DFT-HSE06 gives Lu<sub>8</sub>O<sub>8</sub>H<sub>7</sub>F (R3m) (20 GPa) a unit cell dimension a of 7.132 angstrom, a cell parameter along the c axis of 17.25 angstrom, a mass density of 10.18 g/cc, an average distance from each atom to its closest neighbor of 2.109 angstrom, a min. H–1NN distance of 2.097 angstrom and a longest center-to-vertex distance in the H coordination polyhedron of 2.515 angstrom.
DFT-r2SCAN gives CdPb<sub>2</sub>STe<sub>2</sub> (I4/mmm) a unit cell dimension a of 4.563 angstrom, a cell parameter along the c axis of 18.10 angstrom, a mass density of 7.173 g/cc and an average distance from each atom to its closest neighbor of 2.755 angstrom.
DFT-r2SCAN gives Ba2ScAuS6 (Fm-3m) a unit cell dimension a of 9.856 angstrom, a mass density of 4.918 g/cc and an average distance from each atom to its closest neighbor of 2.640 angstrom.
DFT-r2SCAN gives Al<sub>2</sub>InNAsP (Pm) a unit cell dimension a of 6.597 angstrom, a lattice constant b of 3.805 angstrom, a cell parameter along the c axis of 9.255 angstrom, a mass density of 4.127 g/cc, an average distance from each atom to its closest neighbor of 2.182 angstrom and a lattice angle β of the conventional cell of 90.02 deg.
DFT-r2SCAN gives Ni<sub>2</sub>CoTa (P4/mmm) a unit cell dimension a of 3.565 angstrom, a cell parameter along the c axis of 3.734 angstrom, a mass density of 12.50 g/cc and an average distance from each atom to its closest neighbor of 2.521 angstrom.
DFT-r2SCAN predicts that Lu<sub>2</sub>NBi (P4/nmm) has a unit cell dimension a of 4.431 angstrom, a cell parameter along the c axis of 8.883 angstrom, a mass density of 10.91 g/cc and an average distance from each atom to its closest neighbor of 2.441 angstrom.
DFT-r2SCAN gives CaIr2In2 (I4/mmm) a unit cell dimension a of 4.419 angstrom, a cell parameter along the c axis of 11.13 angstrom, a mass density of 9.995 g/cc, an average distance from each atom to its closest neighbor of 2.721 angstrom, a min. Ir–1NN distance of 2.412 angstrom and a longest center-to-vertex distance in the Ir coordination polyhedron of 2.714 angstrom.
r2SCAN+D3(BJ) gives AsSb<sub>5</sub> (Cm) (-0.8% (001) biaxial strain) a unit cell dimension a of 12.00 angstrom, a lattice constant b of 4.078 angstrom, a cell parameter along the c axis of 8.773 angstrom, a mass density of 6.021 g/cc, an average distance from each atom to its closest neighbor of 2.769 angstrom and a min. As–1NN distance of 2.669 angstrom.
DFT-r2SCAN gives Pt3Al (Pm-3m) a unit cell dimension a of 3.891 angstrom, a mass density of 17.26 g/cc, an average distance from each atom to its closest neighbor of 2.751 angstrom, a min. Pt–1NN distance of 2.751 angstrom and a longest center-to-vertex distance in the Pt coordination polyhedron of 2.751 angstrom. In the lab, Pt3Al (Pm-3m) shows a = 3.877 Å (L1_2). In the lab, Pt3Al (phase not stated) shows a density of 17.453 g/cm³ (X-ray).
DFT-r2SCAN predicts that ZnAu<sub>3</sub>Y<sub>4</sub> (P4/mmm) (-2% (001) biaxial strain) has a unit cell dimension a of 3.512 angstrom, a cell parameter along the c axis of 14.59 angstrom, a mass density of 9.341 g/cc, an average distance from each atom to its closest neighbor of 3.070 angstrom, a min. Au–1NN distance of 3.056 angstrom and a longest center-to-vertex distance in the Au coordination polyhedron of 3.703 angstrom.
DFT-r2SCAN predicts that ZnAg<sub>3</sub>YLa (Cm) (-1% (100) biaxial strain) has a unit cell dimension a of 10.78 angstrom, a lattice constant b of 4.613 angstrom, a cell parameter along the c axis of 7.114 angstrom, a mass density of 7.639 g/cc, an average distance from each atom to its closest neighbor of 2.834 angstrom and a min. Zn–1NN distance of 2.638 angstrom.
DFT-r2SCAN predicts that LuLaMgO<sub>4</sub> (Aem2) has a unit cell dimension a of 5.567 angstrom, a lattice constant b of 5.414 angstrom, a cell parameter along the c axis of 11.91 angstrom, a mass density of 7.442 g/cc, an average distance from each atom to its closest neighbor of 2.075 angstrom and a min. Mg–1NN distance of 1.962 angstrom.
DFT-PBEsol predicts that Bi<sub>5</sub>InBa<sub>2</sub> (I4mm) has a unit cell dimension a of 7.080 angstrom, a cell parameter along the c axis of 10.31 angstrom, a mass density of 9.219 g/cc, an average distance from each atom to its closest neighbor of 3.400 angstrom, a min. Ba–1NN distance of 3.541 angstrom and a longest center-to-vertex distance in the Ba coordination polyhedron of 3.601 angstrom.
DFT-PBEsol gives Al<sub>2</sub>Co<sub>3</sub>Nb (P4/mmm) a unit cell dimension a of 2.775 angstrom, a cell parameter along the c axis of 9.375 angstrom, a mass density of 7.446 g/cc and an average distance from each atom to its closest neighbor of 2.472 angstrom.
DFT-PBEsol gives SnCo<sub>7</sub>FeTa<sub>3</sub> (R3m) (6 GPa) a unit cell dimension a of 4.708 angstrom, a cell parameter along the c axis of 22.77 angstrom, a mass density of 12.88 g/cc, an average distance from each atom to its closest neighbor of 2.445 angstrom, a min. Sn–1NN distance of 2.743 angstrom and a longest center-to-vertex distance in the Sn coordination polyhedron of 2.892 angstrom.
DFT-r2SCAN gives ZnPd<sub>6</sub>Ta (P4/mmm) (12 GPa) a unit cell dimension a of 3.853 angstrom, a cell parameter along the c axis of 7.593 angstrom, a mass density of 13.03 g/cc, an average distance from each atom to its closest neighbor of 2.703 angstrom, a min. Zn–1NN distance of 2.708 angstrom and a longest center-to-vertex distance in the Zn coordination polyhedron of 2.725 angstrom.
DFT-r2SCAN predicts that C<sub>4</sub>H<sub>12</sub>I<sub>4</sub>N<sub>2</sub> (P-1) (4 GPa) has a unit cell dimension a of 6.273 angstrom, a lattice constant b of 7.023 angstrom, a cell parameter along the c axis of 7.725 angstrom, a mass density of 3.664 g/cc, an average distance from each atom to its closest neighbor of 1.361 angstrom and a min. H–1NN distance of 1.031 angstrom. In the lab, C4H12I4N2 (P-1) shows a = 6.515, b = 7.495, c = 8.13 Å (single crystal, 295 K, single-crystal X-ray diffraction, on the paper's own axes).
DFT-r2SCAN gives ordered Ba<sub>0.25</sub>Sr<sub>0.75</sub>AuSn (C2/m) a unit cell dimension a of 19.20 angstrom, a lattice constant b of 4.793 angstrom, a cell parameter along the c axis of 8.256 angstrom, a mass density of 8.024 g/cc, an average distance from each atom to its closest neighbor of 2.968 angstrom and a lattice angle β of the conventional cell of 115.1 deg.
DFT-r2SCAN gives PtCePO (P4/nmm) (4 GPa) a unit cell dimension a of 3.966 angstrom, a cell parameter along the c axis of 8.043 angstrom, a mass density of 10.03 g/cc, an average distance from each atom to its closest neighbor of 2.375 angstrom, a min. P–1NN distance of 2.423 angstrom and a longest center-to-vertex distance in the P coordination polyhedron of 2.423 angstrom.
DFT-r2SCAN predicts that ZnCd<sub>3</sub>Mg<sub>2</sub>S<sub>6</sub> (P2/m) has a unit cell dimension a of 6.575 angstrom, a lattice constant b of 3.779 angstrom, a cell parameter along the c axis of 9.305 angstrom, a mass density of 4.622 g/cc, an average distance from each atom to its closest neighbor of 2.543 angstrom and a lattice angle β of the conventional cell of 90.48 deg.
DFT-HSE06 predicts that CoRb<sub>3</sub>H<sub>6</sub> (Fm-3m) has a unit cell dimension a of 8.542 angstrom, a mass density of 3.425 g/cc, an average distance from each atom to its closest neighbor of 1.981 angstrom, a min. H–1NN distance of 1.566 angstrom and a longest center-to-vertex distance in the H coordination polyhedron of 1.566 angstrom.
HSE06+D3 gives CO2 (Pnma) (at 3 GPa) a unit cell dimension a of 8.619 angstrom, a lattice constant b of 4.897 angstrom, a cell parameter along the c axis of 3.508 angstrom, a mass density of 1.974 g/cc, an average distance from each atom to its closest neighbor of 1.161 angstrom and a min. O–1NN distance of 1.161 angstrom. Experimentally, CO2 (dry ice, Pa-3) at ambient pressure has a density of 1.563 g/cm³.
r2SCAN+rVV10 gives Mo<sub>2</sub>NbSe<sub>2</sub>Te<sub>4</sub> (P3m1) a unit cell dimension a of 3.513 angstrom, a cell parameter along the c axis of 21.20 angstrom, a mass density of 6.986 g/cc and an average distance from each atom to its closest neighbor of 2.681 angstrom.
DFT-r2SCAN predicts that Ga<sub>2</sub>GeO<sub>5</sub> (Pnnm) (10 GPa) has a unit cell dimension a of 7.876 angstrom, a lattice constant b of 8.130 angstrom, a cell parameter along the c axis of 5.790 angstrom, a mass density of 5.232 g/cc, an average distance from each atom to its closest neighbor of 1.788 angstrom and a min. Ga–1NN distance of 1.859 angstrom. Measurements on Ga2GeO5 (Pnnm) at ambient pressure find a density of 4.98 g/cm³.